DFT results

[B3LYP] β-CdTeO3 [Pnma, orthorhombic]: atomic volume = 16.2 Å^3/atom [observed: volume = 14.95 Å³/atom (293 K, diffraction)]
[DFT (PBEsol)] RhSi [P21/c, monoclinic]: atomic volume = 13.0 Å^3/atom [observed: volume = 13.04 Å³/atom (diffraction)]